First-principles data

HSE06 run on Pt₃SSe₅ [P31m, no. 157], two-dimensional crystal, 2 ML finished: calculated Eg^dir = 0.855 eV
PBEsol run on (101̄0) 4H-silicon carbide surface [P6₃mc, no. 186], H-capped slab of thickness 8.0 Å finished: calculated Eg^dir = 2.628 eV [experiment: bulk SiC (3C, F-43m): smallest direct gap 6.0 eV (298 K)]
LDA run on boron arsenide [P6₃/mmc, no. 194], two-dimensional crystal, 2 ML finished: calculated Eg^dir = 0.214 eV [experiment: bulk BAs (F-43m): smallest direct gap 4.12 eV (298 K, ellipsometry)]
HSE06@PBE run on (010) MgZn₂S₃ surface [Cm, no. 8], 5.7 Å thick film finished: calculated Eg^dir = 3.811 eV
HSEsol run on beta-PbO [Pbcm], sheet, 4 layers finished: calculated Eg^dir = 3.186 eV [experiment: bulk PbO (P4/nmm): smallest direct gap 2.84 eV (300 K, optical absorption)]
HSE06 run on (112̄0) K₄ZnP₂ surface [R3̄m, no. 166], 14.2 Å thick film finished: calculated Eg^dir = 1.005 eV
PBE0@PBE run on WMoTe₄ [Cm, no. 8] finished: calculated Eg^dir = 2.034 eV
HSE03 run on (112̄0) Al₂GaNP₂ surface [P3m1, no. 156], 5.5 Å thick film finished: calculated Eg^dir = 1.379 eV
HSE06@PBE run on AgAlCl4 [C2/m] finished: calculated Eg^dir = 4.717 eV
HSEsol run on (112̄0) Al₃PAs₂ surface [P3m1, no. 156], 4.0 Å thick film finished: calculated Eg^dir = 2.962 eV
r²SCAN+D3(BJ) run on ZrSnS₄ [P2/m, no. 10], two-dimensional crystal, 3 ML finished: calculated Eg^dir = 1.244 eV
MS2 run on rhombohedral indium oxide finished: calculated Eg^dir = 1.443 eV [experiment: In2O3 (Ia-3): band gap 2.7 eV]
r²SCAN0 run on zirconium titanate [Pmma, no. 51] finished: calculated Eg^dir = 4.788 eV [experiment: ZrTiO4 (alloy, Pbcn): band gap 3.65 eV (diffuse reflectance at room temperature)]
PBEsol+D3 run on (112̄0) hexagonal cadmium sulfide surface, 6.2 Å thick film finished: calculated Eg^dir = 2.253 eV [experiment: bulk CdS (wurtzite, P63mc): band gap 2.5 eV (bulk)]
PBE+D3 run on barium tritelluride [P4̄2₁m, no. 113] finished: calculated Eg^dir = 0.759 eV
HSE06@PBE run on 1T-HfSe2 [P-3m1], sheet, 1 layer finished: calculated Eg^dir = 2.418 eV [experiment: bulk HfSe2 (1T, P-3m1): smallest direct gap 2.02 eV (reflectivity)]